Calculated properties

Formula  Space group  Case  Theory  Remark  Result  lab value
TiRuRhAl  Imm2  -  r2SCAN  -  volume 13.8 Å³/atom  -
Au2InSb  #166  +2.4% uniaxial strain along [1-100]  r2SCAN+SOC  doubtful  E_strain 1.410 meV/atom  -
VTaCSe2  #156  on the lattice of TaNbCSe2  HSE06+D3(BJ)  without LO-TO splitting  highest phonon wavenumber at q = 0 (without LO–TO splitting) 566 cm⁻¹  -
Mg3La  P63/mmc  -  PBEsol  -  electronic density of states near the Fermi level (within about 0.2 eV) 0.929 states/eV per atom  -
ScGe2NbO6  #38  -  PBEsol  -  transverse wave speed cT in a polycrystalline solid 2.616 km/s; θD from elastic constants 369.1 K  -
gamma-GaSe  R3m  -  r2SCAN+D3(BJ)  -  volume 24.5 Å³/atom  GaSe (P63/mmc): volume 24.13 Å³/atom (diffraction)
Al3Rh2Ta  #123  -  optB86b-vdW  -  volume 14.4 Å³/atom  -
In3NaSb2Te2  #115  -  HLE17  -  average electron effective mass 0.07 mₑ  -